Calculated properties

Formula  Symmetry  Method  Remark  Highest optical phonon frequency at Γ [1/cm]  measured
PdSe2Br6  No. 2  r2SCAN+rVV10  without LO-TO splitting  278  -
Ca3CoMnO6  No. 15  r2SCAN+U  has imaginary modes; without LO-TO splitting  669  -
Gd4Al4O11  No. 6  r²SCAN  without LO-TO splitting  740  -
EuRu2Si2  I4/mmm  r²SCAN  without LO-TO splitting  397  -
rock salt calcium selenide  No. 225  r2SCAN+rVV10  without LO-TO splitting  186  highest zone-centre phonon = 168 cm⁻¹ (single crystal, infrared reflection)
alpha-GeTe  R3m  r2SCAN+rVV10  without LO-TO splitting  149  highest zone-centre phonon = 127 cm⁻¹ (rhombohedral ferroelectric, Raman scattering)
holmium oxychloride  No. 129  r²SCAN  without LO-TO splitting  543  -
BaY2CoO5  Pnma  r2SCAN+U  has imaginary modes; without LO-TO splitting  603  -
BaSrMo2O8  I-4m2  r²SCAN  without LO-TO splitting  938  BaSrMo2O8 (alloy, I41/a): highest zone-centre phonon = 892 cm⁻¹ (FT-Raman)
CuFeCr4Se4S4  No. 216  r²SCAN  without LO-TO splitting  350  -
CsH3PO3F  No. 14  r2SCAN+rVV10  without LO-TO splitting  2812  -
lithium manganese arsenate  No. 62  r2SCAN+U  without LO-TO splitting  882  -
Mn6SbO12  R-3  r2SCAN+U  without LO-TO splitting  744  -
MgZnTe2  Pna21  r2SCAN+rVV10  without LO-TO splitting  263  -
Zr4RhZn  No. 123  r²SCAN  without LO-TO splitting  229  -
C4H6CuN8  No. 14  r2SCAN+rVV10  without LO-TO splitting  3477  -
Ca5VN5  Pbcm  r²SCAN  without LO-TO splitting  819  -
CsCdAsO4  No. 11  r²SCAN  without LO-TO splitting  842  -
Na4Ga3Si3O12Cl  P-43n  r²SCAN  without LO-TO splitting  1051  -
DySI  No. 59  r2SCAN+rVV10  without LO-TO splitting  314  -
GeB4O7  No. 31  r²SCAN  without LO-TO splitting  1354  -
enargite-type copper thiophosphate  -  r²SCAN  without LO-TO splitting  497  highest zone-centre phonon = 539 cm⁻¹ (298 K, A' mode, IR and Raman)
LiH2PO3  Pna21  r²SCAN  without LO-TO splitting  2733  -
MgNi2IrO6  R3  r2SCAN+U  without LO-TO splitting  698  -